Calculated properties

* Ta₂Mo₂SeTe₇ (Pm, No. 6), +2.25% biaxial strain parallel to (001), zero out-of-plane strain: optB88-vdW density of states N(E) averaged over approximately EF ± 0.4 eV 0.497 states/eV per atom
* Mo₂Pt₄NiSi₅ (Pm, No. 6), +2% axial strain in the [001] direction: DFT (LDA) density of states N(E) averaged over approximately EF ± 0.4 eV 0.457 states/eV per atom
* HfMn6Sn6 (P6/mmm): LAK density of states N(E) averaged over approximately EF ± 0.4 eV 0.666 states/eV per atom, spin polarization around the Fermi energy -36.00 %, largest on-site spin moment 3.446 μB [expt.: ordered moment 2.18 μB (powder, for Mn, 2 K, neutron diffraction)]
* simple cubic Sn: DFT-PBE density of states N(E) averaged over approximately EF ± 0.4 eV 0.582 states/eV per atom, maximum zone-centre phonon frequency ω_max of the modelled cell 107.8 cm-1
* LaIr3 (R-3m), -1.6% biaxial strain in the (0001) plane: optB88-vdW (remark: doubtful: the average over energy may be far from the value at the Fermi level itself, and can even change the other way) density of states N(E) averaged over approximately EF ± 0.4 eV 0.848 states/eV per atom
* HfZr₂TiN₄ (Fmmm, No. 69): optB88-vdW density of states N(E) averaged over approximately EF ± 0.4 eV 0.367 states/eV per atom
* stannite-type Cu₂FeSnSe₄, under biaxial strain of +1% in the (001) plane: DFT (LDA) density of states N(E) averaged over approximately EF ± 0.4 eV 0.448 states/eV per atom, largest on-site spin moment 2.883 μB
* CuCr₂O₄ (Imma, No. 74): DFT-PBE (remark: doubtful) density of states N(E) averaged over approximately EF ± 0.4 eV 0.566 states/eV per atom
* Hf2NbTiO8 (P-42m), +1.5% biaxial strain in the (001) plane, other dimensions held: DFT (LDA) (remark: doubtful) density of states N(E) averaged over approximately EF ± 0.4 eV 0.374 states/eV per atom
* Ga₃P₂Sb (P2/m, No. 10), at the lattice parameters of Ga₃As₂Sb: DFT-PBEsol density of states N(E) averaged over approximately EF ± 0.4 eV 0.504 states/eV per atom
* PbSi₅Ge₆ (Pmm2, No. 25): DFT-PBE (remark: doubtful) density of states N(E) averaged over approximately EF ± 0.4 eV 0.067 states/eV per atom
* W₃VS₈ (P6̄m2, No. 187): rev-vdW-DF2 density of states N(E) averaged over approximately EF ± 0.4 eV 0.173 states/eV per atom, spin polarization around the Fermi energy -16.98 %, largest on-site spin moment 0.625 μB
* Ir₇Ge₂Si₂ (P3m1, No. 156): vdW-DF2 density of states N(E) averaged over approximately EF ± 0.4 eV 0.515 states/eV per atom
* Hf₂WVO₈ (Cmmm, No. 65), under biaxial strain of +2% in the (100) plane: DFT (LDA) density of states N(E) averaged over approximately EF ± 0.4 eV 0.518 states/eV per atom, spin polarization around the Fermi energy 47.45 %, largest on-site spin moment 2.295 μB
* NbW₂MoSi₈ (P2/m, No. 10): LDA (VWN) density of states N(E) averaged over approximately EF ± 0.4 eV 0.213 states/eV per atom
* MnFe2Pd4Ni5 (Pmm2), +2.4% biaxial strain in the (100) plane: DFT (LDA) density of states N(E) averaged over approximately EF ± 0.4 eV 0.817 states/eV per atom, spin polarization around the Fermi energy -41.22 %, largest on-site spin moment 3.558 μB
* V₄C₃Si (P6₃/mmc, No. 194): rev-vdW-DF2 density of states N(E) averaged over approximately EF ± 0.4 eV 0.583 states/eV per atom
* MnPtAs (P-62m), spins ferromagnetic: DFT (LDA) density of states N(E) averaged over approximately EF ± 0.4 eV 0.601 states/eV per atom, spin polarization around the Fermi energy -6.88 %, largest on-site spin moment 3.509 μB
* TiHfCN (Cm, No. 8), under uniaxial strain of +1.5% in the [010] direction, other dimensions fixed: DFT (r2SCAN) density of states N(E) averaged over approximately EF ± 0.4 eV 0.276 states/eV per atom
* Au₂CuSn₃ (Cmc2₁, No. 36), +2% biaxial strain parallel to (001), zero out-of-plane strain: DFT-PBE density of states N(E) averaged over approximately EF ± 0.4 eV 0.387 states/eV per atom, average in-plane normal stress (+ tensile, − compressive) 2.987 GPa
* Ru₃Co₂NiAl₆ (Cmmm, No. 65), at the lattice parameters of Ru₃NiPt₂Al₆: TPSS density of states N(E) averaged over approximately EF ± 0.4 eV 0.617 states/eV per atom
* Mo3ReS6Se2 (Cm), +4.5% shear strain between [100] and [010]: rVV10 density of states N(E) averaged over approximately EF ± 0.4 eV 0.292 states/eV per atom, energy relative to the unstrained structure 1.989 meV/atom, shear component of the stress tensor 0.699 GPa
* Ti₃Ta₃C₄Si₂ (P3m1, No. 156): DFT (LDA) density of states N(E) averaged over approximately EF ± 0.4 eV 0.384 states/eV per atom
* MnFePtNi₉ (P4mm, No. 99): DFT-PBE density of states N(E) averaged over approximately EF ± 0.4 eV 1.133 states/eV per atom, spin polarization around the Fermi energy -41.43 %, largest on-site spin moment 3.372 μB